First-principles data

We ran r2SCANh on monoclinic Al16CdN16O16Zn15 (Cm) and found that its volume is 11.1 Å³ per atom.

We ran r2SCAN+rVV10 on tetragonal Cd4MnSeTe4 (I-4) and found that its volume is 32.6 Å³ per atom.

We ran DFT (r2SCAN) on In3AsSe6 (P-1) and found that its volume is 28.3 Å³ per atom.

When orthorhombic CuGePSe (Pca21) is calculated with DFT (r2SCAN), the volume is 20.3 Å³ per atom.

Experiment gives CoO (Fm-3m) a volume of 9.68 Å³/atom (diffraction). When rock-salt cobalt monoxide (Fm-3m) is calculated with r2SCAN+rVV10, the volume is 9.4 Å³ per atom.

In the lab, In6O12W (R-3) shows a volume of 12.19 Å³/atom (diffraction). We ran DFT (r2SCAN) on rhombohedral In6O12W (R-3) and found that its volume is 12.3 Å³ per atom.

Experiment gives ThGeS (I4/mmm) a volume of 22.18 Å³/atom (diffraction). We ran r2SCAN+rVV10 on ThGeS (I4/mmm) and found that its volume is 22.3 Å³ per atom.

We ran r2SCANh on trigonal Ca7HgO48Si8Te8 (P312) and found that its volume is 11.7 Å³ per atom.

We ran DFT (PBEsol) on tetragonal Al6HfTa (P4/mmm) and found that its volume is 16.2 Å³ per atom.

Measurements on Os (P63/mmc) find a volume of 13.99 Å³/atom (diffraction). We ran DFT (r2SCAN) on face-centered cubic osmium and found that its volume is 14.1 Å³ per atom.

When trigonal InS3Si (P-31m) is calculated with r2SCAN+rVV10, the volume is 21.8 Å³ per atom.

We ran DFT (r2SCAN) on rhombohedral AsCdKO4 (R-3) and found that its volume is 17.1 Å³ per atom.

We ran DFT (r2SCAN) on Li3In(PO4)2 (C2/m) and found that its volume is 10.1 Å³ per atom.

We ran DFT (r2SCAN) on orthorhombic BeMgSe2 (Pna21) and found that its volume is 21.4 Å³ per atom.

We ran r2SCAN+rVV10 on YScSe2 (R3m) and found that its volume is 22.1 Å³ per atom.

When Nb5ZnSb2 (I4/mcm) is calculated with DFT (r2SCAN), the volume is 18.2 Å³ per atom.

When monoclinic GeO6Se2 (P21/c) is calculated with r2SCAN+D4, the volume is 13.8 Å³ per atom.

Experimentally, Co2Ge2U (I4/mmm) has a volume of 15.81 Å³/atom (diffraction). We ran DFT (r2SCAN) on monoclinic Co2Ge2U (C2/m) and found that its volume is 15.7 Å³ per atom.

We ran DFT (r2SCAN) on orthorhombic BeO60Ti24Zn11 (Imm2) and found that its volume is 13.1 Å³ per atom.

We ran DFT (r2SCAN) on trigonal CaP18Sb18Sc35 (P3m1) and found that its volume is 22.1 Å³ per atom.

When orthorhombic MgPtSi (Pnma) is calculated with DFT (r2SCAN), the volume is 16.0 Å³ per atom.

When tetragonal HgMg2Se4Zn (I-42m) is calculated with hybrid DFT (HSE06), the volume is 26.2 Å³ per atom.

We ran DFT (r2SCAN) on Na2Ba6Ni (Fm-3m) and found that its volume is 53.8 Å³ per atom.

When monoclinic Ba7MgO16 (Cm) (NSP calculation) is calculated with PBE0, the volume is 16.8 Å³ per atom.